Simulation summary

Sr3HfTiO7 in I4mm, +0.75% uniaxial strain along [001]; PBEsol; mean transverse strain: -0.160 %
Bi2RuFeO6 in R3; CHGNet 0.3.0 (machine-learned potential); elastic constant C44: 24.43 GPa; Poisson's ratio (Hill average): 0.363; longitudinal speed of sound in a polycrystal: 3.465 km/s; transverse speed of sound in a polycrystal: 1.607 km/s; elastic Debye temperature: 228.7 K
AlGeSiO₆ in P2, No. 3; PBEsol; density of states within about 0.2 eV of the Fermi level: 0.744 states/eV per atom
AgGaSeS in I212121, -2% biaxial strain in the (001) plane; PBEsol; mean electron effective mass: 0.08 electron masses
In₃AlSc₂Y₂N₈ in P2, No. 3, -1.5% uniaxial strain along [001]; PBE; energy relative to the unstrained cell: 2.514 meV/atom; uniaxial stress, positive in tension: -4.277 GPa
molybdenum niobium nitride MoNbN₂ in P4/mmm, No. 123; MACE-MPA-0 (machine-learned potential); elastic constant C11: 341.4 GPa; elastic constant C12: 399.5 GPa; elastic constant C13: 160.5 GPa; elastic constant C33: 460.2 GPa; elastic constant C44: -30.27 GPa
MgSiO3 in R3c; PBE (remark: without LO-TO splitting); highest zone-center phonon frequency: 809 cm⁻¹ [lab value: MgSiO3 (R-3): highest zone-centre phonon = 802 cm⁻¹ (powder, 293 K, Raman spectroscopy)]
TiCsICl₂ in P4/mmm, No. 123; PBEsol; volume: 29 Å³ per atom